When a nanosheet of ordered MoS0.75Te1.25 (space group No. 6) (2-layer stack) is calculated with DFT (LDA) (remark: doubtful), the work function is 5.17 eV.
When Al3As2Sb (space group No. 44) is calculated with DFT (r2SCAN), the lattice constant a is 4.130 Å, the lattice constant b is 12.39 Å, the lattice constant c is 5.841 Å, the density is 3.915 g/cm³, the mean distance to the nearest neighbour is 2.492 Å and the mean distance from Al to its 4 nearest neighbours is 2.532 Å.
We ran DFT (PBE) on the (110) surface of chalcopyrite AgGaS2 (space group I-42d) (6.1 Å film) and found that its mean distance to the nearest neighbour is 2.305 Å, its distance between the film's outermost nuclei is 4.854 Å and its shortest distance between two atoms is 2.186 Å.
When the (100) surface of ordered Sn0.5Si0.5O2 (space group No. 31) (t_film = 5.9 Å) is calculated with DFT (PBE) (remark: doubtful: it includes the strain energy of another functional's geometry), the surface energy is 0.50 J/m2.
When a neutral Ta vacancy in HfTa2C3 (space group P-3m1) (24-atom cell, from the pure elements) is calculated with TPSS (remark: doubtful: it includes the strain energy of another functional's geometry), the formation energy is 5.64 eV.
We ran DFT (PBE) on SnPbS2 (space group P4/mmm) (remark: doubtful: the cell and its end members may not have kept one structure) and found that its energy of mixing from PbS and SnS in the Fm-3m structure is 7.063 meV/atom.
We ran DFT (PBE) on the (110) surface of MnFeB8 (space group No. 10) (t_film = 10.0 Å) (remark: doubtful) and found that its work function is 4.96 eV.
We ran DFT (r2SCAN) on a neutral Ti vacancy defect (VTi) in TiTaSi4 (space group No. 38) (supercell size: 30 atoms) and found that its density of states within about 0.4 eV of the Fermi level is 0.307 states/eV per atom.
We ran DFT (r2SCAN) on a neutral Zr vacancy defect (VZr) in D023 zirconium trialuminide (Zr-rich limit, 32-atom supercell) (remark: doubtful: it includes the strain energy of another functional's geometry) and found that its formation energy is 3.02 eV.
When the (010) surface of TiPtNiAl3 (space group No. 38) (t_film = 5.8 Å) is calculated with WC (remark: doubtful: it includes the strain energy of another functional's geometry), the surface energy is 1.94 J/m2.
When the (11-20) surface of CdPb (space group R-3m) (6.8 Å film) is calculated with DFT (PBEsol), the work function is 3.79 eV.
We ran DFT (PBEsol) on Ti2TaRu3 (space group No. 65) and found that its volume is 14.6 Å³/atom.
In the lab, SnSe (orthorhombic (GeS-type, Pnma)) shows an electron affinity of 4.03 eV ((100) face, photoemission plus optical absorption). When a nanosheet of orthorhombic tin selenide (space group No. 62) (2-layer stack) is calculated with HSEsol, the electron affinity is 3.53 eV.
Experimentally, ZrN (Fm-3m) has a volume of 11.99 Å³/atom (diffraction). When rock-salt zirconium nitride (space group No. 225) is calculated with DFT (r2SCAN), the volume is 12.1 Å³/atom.
We ran DFT (PBE) on the (11-20) surface of In3PAsSb (space group No. 156) (t_film = 4.4 Å) and found that its ionization potential is 4.95 eV.
In experiments on Sr2In2O5 (Ima2), a = 15.84, b = 6.049, c = 5.81 Å (diffraction, on the paper's own axes). We ran DFT (PBEsol) on brownmillerite-type Sr2In2O5 and found that its lattice constant a is 15.71 Å, its lattice constant b is 6.051 Å and its lattice constant c is 5.817 Å.
We ran DFT (PBE) on In2GaPAs2 (space group No. 156) and found that its volume is 26.6 Å³/atom.
When Hf2GeSi3 (space group C2) is calculated with DFT (PBEsol), the volume is 16.1 Å³/atom.
We ran DFT (PBE) on aluminum vanadate (space group No. 119) and found that its lattice constant a is 3.710 Å, its lattice constant c is 9.175 Å, its density is 3.733 g/cm³, its mean distance to the nearest neighbour is 1.888 Å and its shortest distance between two atoms is 1.884 Å.
When MgTe (P63mc) is measured, the volume is 33.00 Å³/atom (diffraction). When wurtzite MgTe (space group P63mc) is calculated with DFT (PBEsol), the volume is 33.4 Å³/atom.
When ordered SnS1.5Se0.5 (space group No. 26) is calculated with PBE+D3(BJ), the volume is 23.3 Å³/atom.
We ran PBE+D3 on the (110) surface of AgCuAl2 (space group No. 99) (t_film = 5.9 Å) and found that its density of states within about 0.2 eV of the Fermi level is 0.364 states/eV per atom.
When a nanosheet of Hf2TiS6 (space group No. 12) (1 monolayer) is calculated with r²SCAN+D3(BJ), the electron affinity is 5.60 eV.
We ran DFT (PBE) on substitutional Pd on the Rh site (PdRh) (next to 6 Rh and 6 Ti) in Ti3Rh5 (space group No. 55) (dopant: Pd, 5%) and found that its lattice constant a is 5.417 Å, its lattice constant b is 10.53 Å, its lattice constant c is 4.114 Å, its mean distance from the doped site to its 12 nearest neighbours is 2.799 Å and its change in volume per atom is 0.293 %.